First-principles data

At the HSE06+D3(BJ) level, HfTa2S2Se4 [P3m1, no. 156] (+4.5% biaxial strain in the (0001) plane) shows a theoretical energy band gap of 0.00 eV.

At the HSEsol level, Zr6RuIn2 [P-62m, no. 189] shows a theoretical energy band gap of 0.00 eV.

At the vdW-DF-cx level, ZrNbSi2Bi2 [P4mm, no. 99] (-1.2% uniaxial strain along [001]) shows a theoretical energy band gap of 0.00 eV.

At the HSE06 level, GeSn2S3Se3 [R3, no. 146] shows a theoretical energy band gap of 1.33 eV.

According to PBEsol, LiRhSe2 [P-3m1] (at 16 GPa) has a theoretical energy band gap of 0.00 eV.

At the DD-r²SCANH level, Cd3Be2S5 [Imm2, no. 44] (on the lattice of Cd3Be2Se5) shows a theoretical energy band gap of 2.84 eV.

At the HSE06 level, Pt3PdGe4 [Pm] shows a theoretical energy band gap of 0.00 eV.

At the HISS level, Y3Lu3Al2N [Fmm2, no. 42] shows a theoretical energy band gap of 0.00 eV.

At the r²SCAN level, Rb2LiAuH6 [I4/mmm, no. 139] shows a theoretical energy band gap of 2.81 eV.

At the DD-RSH-CAM level, GaAlSe3 [Cmc2_1, no. 36] (-1% uniaxial strain along [001]) shows a theoretical energy band gap of 2.09 eV.

At the PBEsol level, BaSrTiRuO6 [F-43m, no. 216] (+1.5% uniaxial strain along [111]) shows a theoretical energy band gap of 0.00 eV.

At the HSE06 level, SnBr2 [Pnma] (+1.5% uniaxial strain along [001]) shows a theoretical energy band gap of 3.14 eV. Experimentally, unstrained SnBr2 (Pnma) has a band gap of 3.4 eV (powder, 300 K, diffuse reflectance).

According to HSE06, NbPtGe [Pnma, no. 62] has a theoretical energy band gap of 0.00 eV. As measured, it has a band gap of 0 eV (metallic, no gap).

At the r²SCAN level, Sc3NiZn2 [P-3m1, no. 164] (on the lattice of Sc3PtZn2) shows a theoretical energy band gap of 0.00 eV.

At the TPSSh level, AlI2Br [C2/m, no. 12] shows a theoretical energy band gap of 4.26 eV.

According to HSE12, Au4TeSeS6 [P1, no. 1] has a theoretical energy band gap of 1.97 eV.

According to HSE06, CsNaCd2Sb2 [P-3m1, no. 164] (+1.5% uniaxial strain along [1-100]) (remark: doubtful) has a theoretical energy band gap of 0.32 eV.

According to HSE06, Tl4S5Te [I4/m] has a theoretical energy band gap of 0.00 eV.

According to HSE06, HgZn4S2Te3 [Cm, no. 8] (-0.75% biaxial strain in the (001) plane) has a theoretical energy band gap of 1.48 eV.

At the LDA level, PtN2O2 [R-3m, no. 166] shows a theoretical energy band gap of 1.55 eV.

At the HSE06 level, Na2NiSnO4 [P2/m, no. 10] (spins 120° spiral) shows a theoretical energy band gap of 3.20 eV.

At the rVV10 level, C5H10N2Se2 [C2/c, no. 15] shows a theoretical energy band gap of 2.18 eV.

According to GW (G0W0 from r²SCAN), Ca2Hf2ZrO8 [C2/m, no. 12] has a theoretical energy band gap of 6.14 eV.

At the OFR2 level, Ta2SiGe3 [C2] shows a theoretical energy band gap of 0.00 eV. As measured, TaGe1.5Si0.5 (alloy) has a band gap of 0 eV (metallic, no gap).

At the WC level, TaRuGe [P-6m2, no. 187] shows a theoretical energy band gap of 0.00 eV.

At the HSE06 level, LaAlC [Cmcm] shows a theoretical energy band gap of 0.00 eV.

At the r²SCAN+rVV10 level, BaPtCdGa2 [I-4m2, no. 119] (on the lattice of BaPtZnGa2) shows a theoretical energy band gap of 0.00 eV.

According to HSE06, FeCoPd4Ni10 [C2/m, no. 12] (+1% uniaxial strain along [010]) has a theoretical energy band gap of 0.00 eV.

According to PBEsol, Sc2Se2Te [Immm, no. 71] has a theoretical energy band gap of 0.38 eV.

At the HSEsol level, wurtzite zinc telluride [P6_3mc, no. 186] (+1.5% biaxial strain in the (11-20) plane) shows a theoretical energy band gap of 1.85 eV. As measured, ZnTe (P63mc) has a band gap of 2.3 eV (nanostructure, micro-photoluminescence of single nanowires at room temperature).

According to MS2, MgZrIrCo [F-43m, no. 216] has a theoretical energy band gap of 0.00 eV.

At the PBEsol level, B27 titanium monosilicide (+2.4% shear strain between [001] and [100]) shows a theoretical energy band gap of 0.00 eV. Experiment gives unstrained TiSi (Pnma) a band gap of 0 eV (metallic, no gap).